Q: What does PBEsol give for Si2GeN4 (space group P21/m)?
A: The formation energy per atom is -0.9 eV per atom.

Q: What does PBEsol give for Pb2HgGa2O6 (space group R-3m)?
A: The average volume per atom is 17 Å^3/atom.

Q: What does SevenNet-0 (machine-learned potential) give for ordered In0.2Al0.8N (space group R3m)?
A: The incompressibility is 186 GPa.

Task: estimate the PBEsol result for Pb2SnSSe2 (space group Immm).
Answer: formation energy per atom -0.5 eV per atom

Q: What does PBEsol give for K4HgP2 (space group R-3m)?
A: The formation energy per atom is -0.4 eV per atom.

Task: estimate the PBEsol result for Li2CoCl4 (space group Cmmm).
Answer: net magnetization 0.4 Bohr magnetons per atom
In the lab, Li2CoCl4 (Cmmm) shows a saturation moment per atom of 0.34 μB (powder, in a saturating field, 2.5 K, SQUID magnetisation at 70 kOe).

Q: What does r2SCAN give for CdI2-type IrTe2 (+1.5% biaxial strain in the (11-20) plane)?
A: The density of states N(E) averaged over approximately EF ± 0.2 eV is 0.548 states/eV per atom and the mean Fermi speed is 5.723 10⁵ m/s.

Task: estimate the PBE result for Hf2ZrSiS8 (space group Cm).
Answer: average volume per atom 24 Å^3/atom

Task: estimate the PBE result for Tm4Ni2InGe4 (space group C2/m).
Answer: formation energy per atom -0.8 eV per atom

Q: What does r2SCAN give for a sheet of VSnS4?
A: The net magnetization is 0.2 Bohr magnetons per atom.

Task: estimate the PBEsol result for ordered Ge0.5Si0.5O2 (space group P-3m1).
Answer: average volume per atom 19 Å^3/atom

Q: What does PBE give for Ba2ZrTiO6 (space group Pmm2) (started as Pmm2) (remark: doubtful: it includes the strain energy of another functional's geometry)?
A: The formation energy per atom is -3.2 eV per atom.

Q: What does HSE06@PBE give for Hf3GeO8 (space group P-43m) (-1% biaxial strain in the (111) plane)?
A: The calculated direct band gap is 6.281 eV.

Q: What does LDA give for Ti5C2N3 (space group R-3m) (-2% biaxial strain in the (0001) plane)?
A: The average volume per atom is 9 Å^3/atom.

Q: What does MACE-MPA-0 (machine-learned potential) give for ScYAl2O6 (space group P-3m1)?
A: The average volume per atom is 11 Å^3/atom.

Q: What does PBE give for Ge2Sb2Se2Te3 (space group Cm) (remark: doubtful: the gap is so narrow that the bands may be inverted)?
A: The reciprocal of the direction-averaged inverse hole effective mass is 0.313 mₑ.